Calculations on A15 Nb₃Ge with PBE0 yield a magnetic moment of 0.0 μB per atom. Calculations on W₅B₂₁ [P6₃/m, #176] (based on the r2SCAN crystal structure) with RPA yield a bulk modulus of 289 GPa. Calculations on Ga₂Sn₂S₅ [Pna2₁, #33] with DFT-PBEsol yield a ΔH_f of -0.6 eV atom⁻¹. Calculations on SrAuSi₃ [I4mm, #107] with B3LYP yield a ΔH_f of -0.2 eV atom⁻¹. With DD-RSH-CAM with spin-orbit coupling, we obtain for Cs₂AgBiCl₆ double perovskite [Fm3̄m, #225] (based on the r²SCAN-rVV10 crystal structure) a calculated VBM–CBM gap of 3.5 eV. Experimentally, it has a band gap of 2.77 eV (double perovskite). Calculations on AlB2-type YB₂ [P6/mmm, #191] with MACE-MPA-0 (a learned potential that was trained on PBE), at its own relaxed structure and not DFT's yield a volume of 12 Å³ per atom. Measurements on it find a volume of 11.98 Å³/atom (diffraction). With DD-r²SCANH with spin-orbit coupling, we obtain for monazite-type LaVO₄ (based on the r2SCAN crystal structure) a calculated smallest valence-to-conduction band separation at the same k-point of 6.20 eV. With DFT (LDA), we obtain for monoclinic Li₂CO₃ a static ε_r of 6. In the lab, it shows a static permittivity of 4.9 (291 K, at 200 kHz).